Computed values

## NaLiPdO2 (Imm2)
r2SCAN results
nearest neighbours (Li–O): 2.01 Å
nearest neighbours (Pd–O): 2.02 Å
nearest neighbours (Na–O): 2.19 Å

## Sr2PtBiN (P4/mmm)
r2SCAN+rVV10 results
permittivity at 633 nm (ε1): 3.7
permittivity at 633 nm (ε2): 4.9

## HfPdP (P-62m)
r2SCAN results
volume: 16 Å³/atom

## Ba₁₀Bi₄O₃ (I4/mmm, No. 139)
r2SCAN+rVV10 results
electrons per atom (filled shells, Ba 5p): 5.9
band centre from the Fermi level (filled shells, Ba 5p): -14.78 eV
electrons per atom (filled shells, Bi 6s): 1.8
band centre from the Fermi level (filled shells, Bi 6s): -10.90 eV
electrons per atom (filled shells, Bi 6p): 4.8
band centre from the Fermi level (filled shells, Bi 6p): -2.45 eV

## PaFe₂B₆ (Immm, No. 71)
r2SCAN results
electrons per atom (filled shells, B 2p): 2.5
band centre from the Fermi level (filled shells, B 2p): -5.52 eV

## NiPdPtZn (I-4m2)
r2SCAN results
volume: 14 Å³/atom

## Fe₅Rh (C2/m, No. 12)
r2SCAN results
resistivity times mean free path along worst axis: 13.6 ×10⁻¹⁶ Ω m²
spin polarisation of current: 54 %

## CoNi₆Sb (P4/mmm, No. 123)
r2SCAN results
nearest neighbours (Co–Ni): 2.47 Å
nearest neighbours (Ni–Ni): 2.47 Å
nearest neighbours (Ni–Sb): 2.55 Å

## LaAl₃Ge₃ (R3̄, No. 148)
r2SCAN results
interband ε2 (0.5 eV): 0.22
interband ε2 (0.75 eV): 0.51
interband ε2 (1 eV): 5.9
interband ε2 (1.25 eV): 16
interband ε2 (1.5 eV): 17
interband ε2 (2 eV): 15

## ZrTi₅Pd₆ (Cmmm, No. 65)
r2SCAN results
plasma frequency: 4.64 eV
rms Fermi velocity: 3.98 ×10⁵ m/s
resistivity times mean free path: 9.74 ×10⁻¹⁶ Ω m²
lowest plasma frequency: 4.09 eV
highest plasma frequency: 5.37 eV
resistivity times mean free path along best axis: 7.56 ×10⁻¹⁶ Ω m²

## Ti4C2BiSb (P-6m2)
r2SCAN results
mean Bader charge (Ti): 1.50 e
mean Bader charge (C): -2.13 e
mean Bader charge (Bi): -0.79 e
mean Bader charge (Sb): -0.93 e

## NiRhCuGe (F4̄3m, No. 216)
r2SCAN results
reflectance (450 nm): 46 %
reflectance (550 nm): 45 %
reflectance (633 nm): 52 %
reflectance (650 nm): 54 %

## Sr₃In₂Al₂ (Immm, No. 71)
r2SCAN results
volume: 33 Å³/atom

## U₃ZrSb₅ (P6₃/mcm, No. 193), Mössbauer hyperfine parameters of 121Sb
r2SCAN+rVV10 results
mean isomer shift against InSb: 0.67 mm/s

## MnFeAl₂ (I4/mmm, No. 139)
r2SCAN results
interband ε2 (0.5 eV): 58
interband ε2 (0.75 eV): 37
interband ε2 (1 eV): 35
interband ε2 (1.25 eV): 33
interband ε2 (1.5 eV): 31
interband ε2 (2 eV): 22

## Li₇Sn₃ (P2₁/m, No. 11)
r2SCAN results
volume: 18 Å³/atom
expt.: volume 18.36 Å³/atom (diffraction)